Computed values

Formula & Space group & System & Functional & Remark & Result & observed \\
\hline
magnesium metasilicate & #12 & +0.8% biaxial strain parallel to (001) & DFT (r2SCAN) & - & volume per atom 10.1 Å^3/atom & unstrained MgSiO3 (Pbca): volume 10.41 Å³/atom (diffraction) \\
Mn2RhB2 & Cmmm & - & DFT (r2SCAN) & - & lowest ω_opt(Γ) (< 0 if imaginary) 195.4 1/cm & - \\
MgInAlTe4 & #82 & - & DFT (PBEsol) & - & volume per atom 33.4 Å^3/atom & - \\
tetragonal potassium azide & - & uniaxial strain ∥ [100]: -3% & GW (G₀W₀@HSE06) & - & calculated Eg 7.55 eV & - \\
AlLa2 & P4/mmm & on the lattice of MgLa2 & r2SCAN+D3(BJ) & - & density of states N(E) averaged over approximately EF ± 0.2 eV 1.051 states/eV per atom & - \\
Li4CuPBrCl & Imm2 & - & PET-OMat-S (machine-learned potential) & without LO-TO splitting & highest optical phonon frequency at Γ 506 1/cm & - \\
BaCu2GeS3Se & #1 & - & r2SCAN+D3(BJ) & doubtful & mean electronic dielectric constant ε∞ 6.842; long-wavelength refractive index n∞ averaged over polarisation directions 2.616 & - \\
SiSn & #166 & - & SCAN & - & density of states N(E) averaged over approximately EF ± 0.2 eV 0.212 states/eV per atom; Fermi velocity averaged over the Fermi surface 4.567 10⁵ m/s & - \\
CoCuAl & #129 & - & SCAN & - & net magnetic moment μ 0.48 μ_B/atom & - \\
AuCoP & #216 & - & MACE-MPA-0 (machine-learned potential) & - & stiffness matrix element C11 196.4 GPa; stiffness matrix element C12 105.9 GPa; stiffness matrix element C44 -4.51 GPa & - \\
HSbS2 & C2/m & +0.8% biaxial strain in the (010) plane & HSE06+D3(BJ) & - & lowest ω_opt(Γ) (< 0 if imaginary) -48.38 1/cm & - \\
M-type lutetium tantalate & #15 & -0.8% biaxial strain parallel to (001) & PET-MAD-S 1.6 (machine-learned potential) & - & volume per atom 11.7 Å^3/atom & unstrained LuTaO4 (P2/c): volume 11.92 Å³/atom (diffraction) \\
tritin tetroxide & #55 & lattice fixed to that of Pb3O4 & DFT (PBEsol) & - & calculated smallest valence-to-conduction band gap at the same k-point 1.444 eV & - \\
NaC2O2 & #12 & - & DFT (LDA) & doubtful: it includes the strain energy of another functional's geometry & ΔHf -1.12 eV/atom & - \\
Mg3ZnSi4As8 & #1 & - & DFT (r2SCAN) & - & harmonic average of the effective mass of holes over crystal directions 0.300 m_0; highest Γ-point phonon frequency of the simulation cell 409.2 1/cm; E_mix (ref. MgSiAs2 and ZnSiAs2, both Pna21) 7.036 meV/atom & - \\
BeHg3TeS3 & R3m & - & DD-r2SCANH & - & calculated Eg 1.28 eV & - \\
In3AlSb3As & #25 & - & DFT (PBEsol) & - & ΔHf -0.11 eV/atom & - \\
BaBiAsO6 & P312 & - & DFT (PBEsol) & - & arithmetic mean of the Voigt and Reuss shear moduli 38.27 GPa; Young's modulus E in the Hill approximation 100.8 GPa; stiffness matrix element C11 188.9 GPa; stiffness matrix element C12 97.36 GPa; stiffness matrix element C13 49.75 GPa & - \\
Cs4HgP2 & #166 & - & PBEsol+D3(BJ) & - & volume per atom 39.7 Å^3/atom & - \\
Cd3HgTl4Cl4 & I-42m & - & r2SCAN+SOC & - & calculated Eg 0.00 eV & - \\
Ca2Sn3O8 & #12 & uniaxial strain ∥ [010]: +1% & HSE06+BSE & - & 589 nm refractive index with excitonic contributions included 1.949 & - \\
InB3P2Sb2 & #35 & - & DFT (PBEsol) & - & lowest ω_opt(Γ) (< 0 if imaginary) -164.2 1/cm & - \\
AuBiW2O8 & #82 & - & DFT (PBEsol) & - & bulk modulus K 91 GPa & - \\
PbBrI & #166 & -1% biaxial strain parallel to (0001) & r2SCAN+D3(BJ) & - & lowest ω_opt(Γ) (< 0 if imaginary) 15.58 1/cm & - \\